{"formula": "ClSbSn2", "sg": "R-3m, rhombohedral", "case": "bromine substitutional on chlorine, substituted fraction x = 1/7", "xc": "DFT-PBE", "substitution energy E_sub [eV]": 0.18}
{"formula": "S4Se2W3", "sg": "Cm, monoclinic", "case": "ultrathin sheet, number of layers: 1", "xc": "optB88-vdW", "cleavage energy Ecl [J/m2]": 0.46}
{"formula": "ilmenite NaO3Sb", "sg": "R-3, rhombohedral", "xc": "DFT-PBEsol", "average ε∞": 3.307, "n_avg (long-wavelength limit, mean over directions)": 1.819, "Δn (ne − no)": -0.226, "experiment": "refractive index = 1.75 (powder, commercial grade, about 95% pure), size of the birefringence = 0.21 (at 589 nm, optically negative, rotary compensator)"}
{"formula": "Zn2Sn3O8 (zinc tin oxide)", "sg": "P63mc, hexagonal", "case": "nitrogen substitutional on oxygen (next to 3 Sn), substituted fraction x = 1/16", "xc": "DFT-PBEsol", "cell spin magnetic moment [μ_B]": 1, "maximum site-projected spin moment [μ_B]": 0.253}
{"formula": "r-BN", "case": "ultrathin sheet, number of layers: 1", "xc": "rev-vdW-DF2", "electron affinity χ [eV]": 1.60, "experiment": "BN (cubic, F-43m): electron affinity = -0.3 eV"}
{"formula": "HfTiZr2O8 (hafnium titanium zirconium oxide)", "sg": "P-1, triclinic", "xc": "PW91", "calculated bandgap energy [eV]": 2.34}
{"formula": "rock-salt PbTe", "sg": "Fm-3m", "case": "(001) surface, 12.9 Å film", "xc": "DFT (LDA)", "ionisation energy [eV]": 4.75, "experiment": "PbTe (Fm-3m): ionisation energy = 5 eV (photoemission threshold)"}
{"formula": "CsAsO2", "sg": "Pbcm", "xc": "DFT (r2SCAN)", "mean atomic volume [Å^3/atom]": 22.6}
{"formula": "ordered GaP0.5Sb0.5", "sg": "R3m, rhombohedral", "case": "neutral hydrogen in an interstitial position, 28-atom supercell", "xc": "DFT (LDA)", "mean density of states in a window of roughly ±0.4 eV centred on EF [states/eV per atom]": 0.131}
{"formula": "(010) CSi surface", "sg": "Cm, monoclinic", "case": "8.4-Å-thick slab", "xc": "DFT-PBE", "electron work function [eV]": 4.83, "experiment": "CSi (phase not stated): work function = 3.5 eV (apparent (Richardson) work function, thermionic emission)"}
{"formula": "MnCoSn2O6 (manganese cobalt tin oxide)", "sg": "R3, rhombohedral", "xc": "DFT-PBE", "remark": "not the ground state; doubtful: the average over energy may be far from the value at the Fermi level itself, and can even change the other way", "mean density of states in a window of roughly ±0.4 eV centred on EF [states/eV per atom]": 0.265, "spin polarization around the Fermi energy [%]": -8.10}
{"formula": "CGe4Si4Sn", "sg": "Imm2, orthorhombic", "xc": "DFT-PBE", "formation enthalpy [eV per atom]": 0.25}
{"formula": "S3SeVW", "sg": "P3m1, trigonal", "xc": "PBE+D3(BJ)", "unit-cell parameter a [angstrom]": 3.177, "lattice parameter c [angstrom]": 12.10}
{"formula": "Al2AsGa2Sb3", "sg": "R3m, rhombohedral", "xc": "PET-OMAD-S (machine-learned potential)", "formation enthalpy [eV per atom]": -0.15}
{"formula": "RuPdGe2", "sg": "P21", "case": "(100) surface, 14.7 Å film", "xc": "DFT-PBE", "mean NN distance [angstrom]": 2.525, "film thickness (nucleus to nucleus) [angstrom]": 12.93, "shortest interatomic distance [angstrom]": 2.490}
{"formula": "ordered GeS0.5Se0.5", "sg": "Pmc21, orthorhombic", "case": "ultrathin sheet, number of layers: 1", "xc": "PBE0@PBE", "ionisation energy [eV]": 5.25, "experiment": "GeS0.5Se0.5 (alloy, Pnma): ionisation energy = 5.6 eV (XPS)"}
{"formula": "LuAl2GaO6 (lutetium aluminum gallium oxide)", "sg": "Cm, monoclinic", "xc": "DFT-PBE", "calculated bandgap energy [eV]": 3.24}
{"formula": "ordered InP0.25As0.75", "sg": "Amm2, orthorhombic", "xc": "SevenNet-l3i5 (machine-learned potential)", "mean atomic volume [Å^3/atom]": 28.9}
{"formula": "CaSc2ZrO6 (calcium scandium zirconium oxide)", "sg": "P21/c, monoclinic", "case": "(010) face, 10.3-Å-thick slab", "xc": "DFT-PBE", "electron affinity χ [eV]": 3.46}
{"formula": "(001) rock-salt FNa surface", "case": "6.9-Å-thick slab", "xc": "HSE06@PBE", "electron affinity χ [eV]": 0.94}
{"formula": "Sb4Se3Te2S", "sg": "Pm", "xc": "PBE+D3", "remark": "doubtful: it includes the strain energy of another functional's geometry", "alloy formation enthalpy from the P2/m parent compounds Sb4Se3Te3 and Sb4Se3S3 [meV/atom]": 6.295}
{"formula": "BiSb3Se2Te4", "sg": "Cm, monoclinic", "case": "ultrathin sheet, 2-layer slab", "xc": "DFT (LDA)", "electron affinity χ [eV]": 4.75}
{"formula": "Ti5VN6 (titanium vanadium nitride)", "sg": "C2/m, monoclinic", "case": "(100) face, 18.8-Å-thick slab", "xc": "r²SCAN+rVV10", "electron work function [eV]": 2.94}
{"formula": "Ta2WSi6 (tantalum tungsten silicide)", "sg": "C222, orthorhombic", "case": "(001) face, 6.5-Å-thick slab", "xc": "DFT (r2SCAN)", "remark": "doubtful: it includes the strain energy of another functional's geometry", "E_surf [J/m2]": 2.37}
{"formula": "Bi3SbSe3Te3", "sg": "Pm, monoclinic", "case": "ultrathin sheet, number of layers: 1", "xc": "PBE0@PBE", "calculated bandgap energy [eV]": 2.00}
{"formula": "(010) ordered Sn0.5Ge0.5N surface", "sg": "Ima2, orthorhombic", "case": "11.5-Å-thick slab", "xc": "DFT (r2SCAN)", "electron affinity χ [eV]": 3.71}
{"formula": "WMoCuAl5 intermetallic", "sg": "Cmmm, orthorhombic", "case": "+1.5% biaxial strain in the (110) plane, indexed on the ordered cell", "xc": "rev-vdW-DF2", "mean density of states in a window of roughly ±0.4 eV centred on EF [states/eV per atom]": 0.191}
{"formula": "(100) ordered Zr0.2Ti0.8N surface", "sg": "C2/m, monoclinic", "case": "4.4-Å-thick slab", "xc": "DFT (r2SCAN)", "mean density of states in a window of roughly ±0.2 eV centred on EF [states/eV per atom]": 0.346}
{"formula": "In2GaN3", "sg": "Pm", "case": "neutral N vacancy (site 4 of 6), 24-atom cell, from the pure elements", "xc": "vdW-DF-C09", "remark": "doubtful: it includes the strain energy of another functional's geometry", "formation enthalpy [eV]": 2.35}
{"formula": "C3In6STe2", "sg": "Cm, monoclinic", "xc": "r²SCAN+D3(BJ)", "remark": "doubtful: it includes the strain energy of another functional's geometry", "formation enthalpy [eV per atom]": 0.28}
{"formula": "NbS2 (niobium sulfide)", "sg": "P-3m1, trigonal", "case": "ultrathin sheet, 4-layer slab", "xc": "PBE+D3(BJ)", "calculated bandgap energy [eV]": 0.00, "experiment": "bulk NbS2 (2H, P63/mmc): band gap = 0 eV (a metal, no gap)"}
{"formula": "K2NiF4-type Ba2O4Zr", "case": "neutral barium-site vacancy, 35-atom host supercell, chemical potentials taken from the elemental phases", "xc": "DFT (LDA)", "remark": "doubtful: it includes the strain energy of another functional's geometry", "formation enthalpy [eV]": 8.33}